First-principles data

GeS2 (I-42d) by PET-OMat-S (machine-learned potential) => atomic volume 26 A^3/atom; vs measured: volume 22.88 Å³/atom (diffraction)
NbSeS (P3m1, #156), SL with (m, n) = (3, 3) by rev-vdW-DF2 => atomic volume 21 A^3/atom
rock-salt zinc telluride by LDA => atomic volume 22 A^3/atom; vs measured: ZnTe (F-43m): volume 28.22 Å³/atom (diffraction)
ZrTiGaC (Pm, #6), SL with (m, n) = (2, 2) by PBEsol => atomic volume 15 A^3/atom